RPBE predicts that the (0001) surface of MgZr₃C₂ in P6₃/mmc has a DFT (RPBE) adsorption energy for N* of -2.38 eV.
r²SCAN+rVV10 predicts that LaTh₂As₃ in C2/m has a B0 of 96 GPa.
r2SCAN meta-GGA gives ScZr₆N₈ in Fm-3m a calculated density of 6.25 g/cm3, an energy relative to the most stable decomposition products of 28 meV atom⁻¹, a cohesive energy of 7.00 eV per atom and an electronic density of states at the Fermi level N(EF) of 0.16 per eV per atom.
r²SCAN+rVV10 gives the (10-10) surface of Ta₃AsTe₃ in P6₃/m an electron work function of 4.8 eV.
r2SCAN meta-GGA gives IrSn₂ in Fm-3m a calculated density of 11.06 g/cm3, an energy relative to the most stable decomposition products of -45 meV atom⁻¹, a cohesive energy of 4.85 eV per atom and an electronic density of states at the Fermi level N(EF) of 0.40 per eV per atom.
the study of a defect (r²SCAN+rVV10, against HSE06's band edges) predicts that interstitial Co in AsS in Pbcn has an energy of formation of the defect with the Fermi energy at the gap centre, in the growth limit that favours it of 1.81 eV and a midgap interstitial formation energy E_form relative to the elemental phase of 0.56 eV.
the study of a defect (r²SCAN, against HSE06's band edges) predicts that the Nᵢ defect in HfGe₂O₆ in C2/c has an energy of formation of the defect with the Fermi energy at the gap centre, in the growth limit that favours it of 5.05 eV and a midgap interstitial formation energy E_form relative to the elemental phase of 4.02 eV.
band alignment (HSE06, as a correction to r²SCAN+rVV10) gives the (001) surface of CaLaMgTaO₆ in P2₁ (against: GaAs) (remark: from the mean of two faces 0.7 eV apart; about 1.1 eV less on a face of like energy) an electron injection barrier from GaAs at the most stable face (HSE06) of 3.35 eV.
r2SCAN meta-GGA gives the (112) surface of BaIn4 in I4/mmm an electron work function of 3.6 eV.
r²SCAN+rVV10 predicts that Sc4Bi3Te in P63/mmc has a volume of 26 Å³/atom.
r2SCAN meta-GGA predicts that the Beᵢ defect in Ti₅O₂ in C2/c has a binding energy of an extra beryllium atom to the host lattice of -1.80 eV, a volume change on inserting one Be atom of 9.9 Å^3 and a change in total magnetization of the cell upon insertion of one Be atom of 0.00 μB.
r2SCAN meta-GGA predicts that Na2Pt3Sb in R-3m has a calculated density of 11.04 g/cm3, an energy relative to the most stable decomposition products of -2 meV atom⁻¹, a cohesive energy of 4.14 eV per atom and an electronic density of states at the Fermi level N(EF) of 0.32 per eV per atom.
r²SCAN+rVV10 gives VTeSe in P3m1 a formation enthalpy of -0.7 eV per atom.
a search for surface states (r²SCAN) predicts that LaScTeO₆ in P-31c has a calculated energy depth to which empty surface states extend into the bandgap of 0.79 eV, a calculated extent of occupied surface states into the band gap of 0.49 eV and a calculated energy range of the band gap covered by surface states of 1.28 eV.
r²SCAN+rVV10 predicts that the Vac_Te× defect in Al₂TeSe₄ in I4/m (Te-rich conditions) has an E_form of 1.6 eV.
HSE06 hybrid DFT predicts that monoclinic Sr₂CaWO₆ has a calculated smallest direct gap of 4.70 eV. Experiment gives it a band gap of 3.51 eV (double perovskite, powder, optical gap quoted from earlier work).